Computed values

We ran HSE06 hybrid DFT on LaCoGe$_3$ (space group No. 107) and found that its volume is 18.3 Å³ per atom. As measured, LaCoGe3 (I4mm) has a volume of 18.67 Å³/atom (diffraction). We ran DFT-LDA on MnSiO$_3$ clinopyroxene and found that its volume is 11.1 Å³ per atom. Measurements on it find a volume of 11.39 Å³/atom (diffraction). We ran revTPSS on rock-salt BaO (space group No. 225) and found that its volume is 21.3 Å³ per atom. When CePt (space group Cmcm) is calculated with HSEsol, the volume is 23.8 Å³ per atom. Experiment gives it a volume of 23.78 Å³/atom (diffraction).